First-principles data

tetragonal W5Si3, biaxial ε_∥ = +0.8%, (110) plane by r²SCAN+SOC => calculated band gap 0.00 eV; vs experimental value: unstrained W5Si3 (I4/mcm): band gap 0 eV (a metal, no gap)
ordered Ba0.5Sr0.5PbTe2 in No. 10 by SOGGA => atomic volume 35.8 A^3/atom